Benchmark for C17H10N5O8S4 (P-1)

### Volume
| source | value | notes |
|---|---|---|
| rVV10 | 11.57 Å³/atom | calculated |
| expt. | 11.90 Å³/atom | 200 K, diffraction |